rhombohedral InGaO₃ (No. 161) / HSE06@PBE / calculated minimum direct band gap 3.000 eV [experiment: InGaO3 (β-Ga2O3 type, C2/m): band gap 3.3 eV (approximate)]
CdI2-type HfS₂ / GW (G0W0@PBE) / calculated minimum direct band gap 2.698 eV
trigonal Ge₂Si (No. 156), +1.5% axial strain in the [112̄0] direction / LAK / calculated minimum direct band gap 0.961 eV
Na3LiBr4 (P-43m) / PBE / calculated minimum direct band gap 4.321 eV
h-BN (P63/mmc), -2% uniaxial strain along [11-20] / r2SCAN / calculated minimum direct band gap 4.241 eV [experiment: BN (hexagonal (layered), P63/mmc): smallest direct gap 6.42 eV (film, 300 K, photocurrent excitation spectroscopy)]
trigonal Mo₃SnS₅Se₃ (No. 156) / HSE06 / calculated minimum direct band gap 0.754 eV
tetragonal Sn₂GaNbO₆ (No. 123) / PBE / calculated minimum direct band gap 0.932 eV
cuprite Cu₂O, -1.2% equibiaxial strain in (111) / HSEsol / calculated minimum direct band gap 2.001 eV [experiment: unstrained Cu2O (Pn-3m): band gap 2.0 eV (bulk)]
hexagonal YLaCl₆ (No. 174) / r2SCAN / calculated minimum direct band gap 4.535 eV
trigonal ordered In₀.₅Ga₀.₅N (No. 156), at 2 GPa / GW (G0W0@PBE) / calculated minimum direct band gap 0.859 eV [experiment: In0.5Ga0.5N (alloy, wurtzite, P63mc): band gap 1.75 eV (film, 295 K, optical absorption)]
orthorhombic Pb₂SbNbO₆ (No. 38), under biaxial strain of +2.4% in the (001) plane, other dimensions fixed / PBE / calculated minimum direct band gap 1.954 eV
SnGeSi2O8 (Immm) / mBJ / calculated minimum direct band gap 4.115 eV
rhombohedral Ag₃SBr (No. 146) / HSE06@PBE / calculated minimum direct band gap 1.892 eV
monoclinic Tl₃Ga₃Se₅Te (No. 8) / HSEsol / calculated minimum direct band gap 0.486 eV
Ti2SiGeO8 (Immm), +1% biaxial strain in the (001) plane / HSE06 / calculated minimum direct band gap 2.771 eV
monoclinic ordered SnS₀.₅Se₁.₅ (No. 10), under biaxial strain of +3.6% in the (001) plane, other dimensions fixed / HSE06@PBE (remark: doubtful) / calculated minimum direct band gap 1.011 eV
HfZrO4 (Pc), +1% biaxial strain in the (010) plane / r2SCAN+D3(BJ) / calculated minimum direct band gap 4.431 eV
WMoSe4, sheet, -0.5% biaxial strain in its plane / HSE06 / calculated minimum direct band gap 2.116 eV
monoclinic GeSn₂N₄ (No. 11) / LDA / calculated minimum direct band gap 0.527 eV
tetragonal Rb₄SrSe₂F₂ (No. 123) / PBE+D3(BJ) / calculated minimum direct band gap 1.202 eV
monoclinic Sc₄In₃N₇ (No. 12) / HSE06 / calculated minimum direct band gap 1.986 eV
rutile-type ZrO₂, -0.75% equibiaxial strain in (001) / HSE06@PBE / calculated minimum direct band gap 5.633 eV [experiment: unstrained ZrO2 (monoclinic, P21/c): smallest direct gap 5.3 eV (electron energy loss spectroscopy)]
trigonal ScInAl₂O₆ (No. 164) / GW (G0W0@PBE) / calculated minimum direct band gap 4.680 eV
tetragonal ordered Mo₀.₅W₀.₅O₃ (No. 99), +3% axial strain in the [100] direction / LAK / calculated minimum direct band gap 0.605 eV